r2SCAN+U predicts that HoCrTeO6 [P-31c] (remark: 4f moments left out) has a magnetic moment of 0.0 μ_B/atom.

DFT (r2SCAN) gives ZnFeO4 [P2/c] a highest magnetic moment on any atom of 2.03 Bohr magnetons, a J_s of 0.00 T and an E(lowest non-FM order) − E(FM) of -5 meV per magnetic atom.

In the lab, MgMoO4 (C2/m) shows a refractive index of 1.84 (powder, at 589 nm, greatest principal value, grain immersion in white light). r2SCAN0, of the electrons alone, at long wavelengths gives beta-magnesium molybdate [C2/m] a birefringence δ of 0.020 and a RI of 1.729.

DFT (r2SCAN) gives AgHg2AlS4 [I-4] a volume of 24 Å3/atom.

hybrid DFT (HSE06) gives langasite-type barium tantalum gallium silicate (temperature: 300) a largest principal value of the lattice thermal conductivity tensor at 300 K (HSE06, phonon BTE) of 3.53 W/(m·K), an isotropic average of κ_l at 300 K in the absence of isotopic disorder (HSE06 Boltzmann transport calculation) of 2.76 W/(m·K), a relative contribution of four-phonon processes to the scattering of heat-carrying modes at 300 K, from the Boltzmann transport equation with HSE06 of 7.9 %, a MFP below which phonons contribute 50% of κ_lat at 300 K (HSE06, BTE) of 41.6 nm, a 300 K lattice thermal conductivity (LTC) along a from the Peierls–Boltzmann equation using HSE06 of 2.36 W/(m·K) and a κ_ph,b (300 K, HSE06 BTE) of 2.36 W/(m·K).

DFT (r2SCAN) gives Rb₂CeO₃ [C2/m] a magnetic moment of 0.0 μ_B/atom.

DFT (r2SCAN) gives CuSbAs₂ [Pmn2₁] a volume of 24 Å3/atom.

r2SCAN+DMFT at 600 K with a fixed double counting predicts that TlMn2S4 [P2/m] has a relative change in resistivity for a tenfold reduction in the assumed scattering rate of 9 %, a paramagnetic PF (DMFT, 600 K) of 6.7 μW/(cm K²) and an electronic contribution to the thermal conductivity of the paramagnetic phase at 600 K (DMFT) of 1.9 W/(m·K).

r2SCANh predicts that Cu₂InBSe₄ [I4̄] has a low-frequency dielectric constant of 10.

r2SCAN with the gap of HSE06, with independent particles predicts that HgTeO₄ [C2/c] has a largest principal value of the long-wavelength refractive index n_∞ of 1.94 and a WDD single-effective-oscillator energy E_o of 8.5 eV.

Boltzmann equation in r2SCAN+rVV10 gives ZnMnAl₄Se₈ [P4̄] an off-diagonal share of the lattice thermal conductivity at 300 K from r2SCAN Boltzmann transport of 1.29 % and a mean relative phonon linewidth at 300 K (BTE, r2SCAN) of 0.79 %.

r2SCANh predicts that SrZnB₂O₅ [C2] has a ΔH_f of -2.6 eV per atom.

DFT (r2SCAN) gives Li5Cu2Ni3O10 [P-1] a highest magnetic moment on any atom of 0.95 Bohr magnetons and a J_s of 0.00 T.

DFT (r2SCAN) predicts that a (0 1 0)-oriented Ag₂HgGeSeS₃ surface [Pmn2₁] has a valence band maximum below the vacuum level of 5.5 eV.

Boltzmann equation in r2SCAN gives CuCd₂AlS₄ [I4̄] (temperature: 300) a mean κ_lat at T = 300 K obtained by solving the phonon Boltzmann equation with r2SCAN force constants of 5.42 W/(m·K), a smallest principal value of the lattice thermal conductivity tensor at 300 K from the Boltzmann transport equation with r²SCAN of 4.93 W/(m·K), a κ_ph anisotropy ratio (max/min, 300 K, r2SCAN-BTE) of 1.15, a mean relative phonon linewidth at 300 K (BTE, r2SCAN) of 2.81 % and an off-diagonal share of the lattice thermal conductivity at 300 K from r2SCAN Boltzmann transport of 1.89 %.

r2SCAN+rVV10, with independent particles gives AgNb2Te4 [C2/m] a film extinction coefficient at 248 nm of 2.36 and a thin-film refractive index (n) at λ = 248 nm of 2.31.

r2SCAN, with faces that a learned potential relaxed and DFT didn't gives Y₃InN [Pm3̄m] a formation energy of a 5 nm nanoparticle from MLIP-relaxed slabs (no DFT relaxation) of -0.919 eV per atom.

HSEsol gives ordered ZnTe₀.₇₅S₀.₂₅ [Pmn2₁] a magnetic moment of 0.0 μ_B/atom.

linear response in PBEsol predicts that YRuB₂ [Pnma] has an electron-phonon interaction constant λ of 0.97.

DFT (r2SCAN) gives La₆WO₁₂ [R3̄] a κ_L along the highest-κ direction at 300 K (r2SCAN, BTE) of 3.99 W/(m·K).

linear response in PBEsol predicts that ScHf₂N₃ [P3̄m1] has an electron-phonon interaction constant λ of 0.50.

r2SCAN, intrinsic part, bands filled at 300 K predicts that D019 Mg₀.₇₅Cd₀.₂₅ has a spin-Hall conductivity (SHC) at the r²SCAN level of -85 ħ/e S/cm.

r2SCAN, from the optical spectrum predicts that Sc₄Bi₃Se [Cmmm] has a free-carrier plasma frequency ω_p of 3.25 eV.

r2SCAN+U gives iron cobaltite [Imma] a modulus of rigidity of 75 GPa and an elastic modulus (E) of 197 GPa.

DFT (r2SCAN) predicts that antiperovskite Mg₃SbN has a modulus of rigidity of 68 GPa and an elastic modulus (E) of 162 GPa.

DFT (r2SCAN) predicts that GaSbO4 [Cmmm] has a ΔH_f of -1.8 eV per atom.

r2SCAN+rVV10 gives Ag₃SbS₄ [Pmn2₁] a ΔH_f of -0.2 eV per atom.

r2SCAN's bands fitted to HSE06's (with spin-orbit coupling) gives Na₂AuSb [Cmcm] (temperature: 600, bands: hse06, carriers: holes, doping: 19) a band-gap energy of the bands employed, from HSE06 with spin-orbit coupling (SOC) of 0.55 eV.

DFT (r2SCAN) predicts that Sc5Si2Te2 [Cmcm] has a magnetic moment of 0.0 μ_B/atom.

DFT (r2SCAN) gives a (101̄2)-oriented molybdenum triboride surface [R3̄m] an E_surf of 3.1 J/m2.

DFT (r2SCAN) gives La₃B₂N₄ [Immm] a K_0 of 143 GPa.

Boltzmann equation in the hybrid HSE06 gives Y2VO5 [C2/c] a coherence fraction κ_C/κ_L at 300 K (HSE06, BTE) of 23.00 % and a mean fractional phonon linewidth ⟨Γ/ω⟩ at T = 300 K from HSE06 of 3.0 %.